{"formula": "OsTe2", "sg": "Pa-3, #205", "case": "r²SCAN-relaxed geometry", "xc": "HSE06 with spin-orbit coupling", "calculated band gap E_g [eV]": 0.3}
{"formula": "La2ZrS5", "sg": "Pnma, #62", "xc": "r²SCAN+rVV10", "lattice parameter a [Å]": 11.498, "unit-cell parameter b [Å]": 8.225, "unit-cell edge length c [Å]": 7.402, "measured": "a = 11.478, b = 8.201, c = 7.38 Å (100 K, diffraction, on the paper's own axes)"}
{"formula": "half-Heusler MnNiSb", "sg": "F-43m", "xc": "PBE0", "volume [Å^3/atom]": 17, "measured": "volume 17.29 Å³/atom (diffraction)"}
{"formula": "diaspore (AlO(OH))", "xc": "LAK", "elastic stiffness constant C33 [GPa]": 250, "elastic stiffness constant C44 [GPa]": 101, "elastic stiffness constant C66 [GPa]": 129}
{"formula": "scheelite-type SrMoO4", "sg": "I4_1/a, #88", "xc": "r²SCAN+rVV10", "calculated minimum vertical gap between the valence and conduction bands [eV]": 4.14}
{"formula": "rhombohedral B4C", "sg": "R-3m, #166", "xc": "r2SCAN meta-GGA", "remark": "of the electrons alone, at long wavelengths", "optical index n": 2.80, "n_max − n_min": 0.282, "measured": "refractive index 3.231 (trigonal, at 589 nm)"}
{"formula": "perovskite TbScO3", "case": "r²SCAN-relaxed geometry", "xc": "PBEsol with ACBN0's U's", "remark": "4f levels left out", "calculated band gap E_g [eV]": 6.4, "measured": "TbScO3 (Pnma): band gap 5.61 eV (film, ellipsometry)"}
{"formula": "YCd4O(BO3)3", "sg": "Cm, #8", "xc": "RPBE", "lattice parameter a [Å]": 8.126, "unit-cell parameter b [Å]": 16.187, "unit-cell edge length c [Å]": 3.564, "unit-cell angle β [deg]": 100.75}
{"formula": "Hf3Si2", "sg": "P4/mbm", "xc": "DFT (PBEsol)", "volume [Å^3/atom]": 18}
{"formula": "CdI2-type CoBr2", "case": "at the r2SCAN+U+rVV10 geometry", "xc": "r²SCAN+U+rVV10 with independent particles and HSE06's gap, at long wavelengths", "optical index n": 2.03, "n_max − n_min": 0.0629}
{"formula": "CsOH", "sg": "Cmc2_1, #36", "xc": "r²SCAN0", "ΔH_f [eV atom⁻¹]": -1.4, "measured": "CsOH (Cmcm): formation enthalpy -417.2 kJ/mol (298 K)"}
{"formula": "1T-ZrS2", "sg": "P-3m1, #164", "case": "geometry from r2SCAN plus rVV10 nonlocal correlation", "xc": "an optimally tuned hybrid with spin-orbit coupling", "calculated minimum vertical gap between the valence and conduction bands [eV]": 2.53}
{"formula": "ZrGeTe4", "sg": "Cmc21", "xc": "HSE06 hybrid DFT", "calculated minimum vertical gap between the valence and conduction bands [eV]": 0.99}
{"formula": "C15 YRh2", "xc": "revTPSS", "volume [Å^3/atom]": 17, "measured": "volume 17.29 Å³/atom (diffraction)"}
{"formula": "YAB (YAl3(BO3)4)", "xc": "B3LYP", "volume [Å^3/atom]": 9, "measured": "volume 9.03 Å³/atom (diffraction)"}
{"formula": "chalcopyrite CuGaS2", "sg": "I-42d, #122", "xc": "r²SCAN+rVV10", "remark": "without LO-TO splitting", "highest Γ-point phonon frequency [cm-1]": 367, "measured": "highest zone-centre phonon 372 cm⁻¹ (chalcopyrite, Raman spectroscopy)"}